When NiSn₄ [#68] (spin polarization neglected) is calculated with r2SCAN+rVV10, the cell volume per atom is 22.4 Å3/atom.
When Rb₄HgS₃ [#9] is calculated with r²SCAN, the cell volume per atom is 36.0 Å3/atom.
We ran r²SCAN on Ba₆Y₂In₄O₁₅ [#13] and found that its cell volume per atom is 17.4 Å3/atom.
When SmCuP₂ [#139] is calculated with r²SCAN, the cell volume per atom is 17.6 Å3/atom. When it is measured, the volume is 17.90 Å³/atom (diffraction).
When TaFeB [#189] is calculated with r²SCAN, the cell volume per atom is 11.0 Å3/atom.
We ran r²SCAN on Y₁₂Co₅Bi [#71] and found that its cell volume per atom is 25.1 Å3/atom.
We ran r2SCAN+rVV10 on Sn₂Te₃ [#162] and found that its cell volume per atom is 38.1 Å3/atom.
When NaCdAs [#129] is calculated with r²SCAN, the cell volume per atom is 23.6 Å3/atom. Measurements on NaCdAs (Pnma) find a volume of 22.71 Å³/atom (diffraction).
When Li₃SrCuN₂ [#109] is calculated with r²SCAN, the cell volume per atom is 13.5 Å3/atom.
We ran r2SCAN+rVV10 on TiP-type HfAs [P63/mmc] and found that its cell volume per atom is 19.5 Å3/atom.
We ran r²SCAN on skutterudite NiAs₃ and found that its cell volume per atom is 18.1 Å3/atom.
When Ti₃Mn₂Rh [#123] is calculated with r²SCAN, the cell volume per atom is 13.7 Å3/atom.